First-principles data

Al$_{3}$PdSr [I4mm, #107], (100) slab, t$_{film}$ = 6.5 Å by r2SCAN+rVV10 → workfunction 3.53 eV
FeCrCoO$_{4}$ [Imma, #74], neutral O self-interstitial ($\mathrm{O_{i}}$), supercell size: 28 atoms by HISS (remark: not the ground state) → total spin moment per cell 44 Bohr magnetons, maximum spin magnetic moment on a single atom 4.105 Bohr magnetons
ruthenium metal by MS-B86bl → calculated VBM–CBM gap 0.00 eV [experiment: band gap 0 eV (a metal, no gap)]
Zr6AlTe2 [P31m] by HSE06 → near-Fermi-level density of states (DOS, window half-width ≈ 0.4 eV) 0.586 states/eV per atom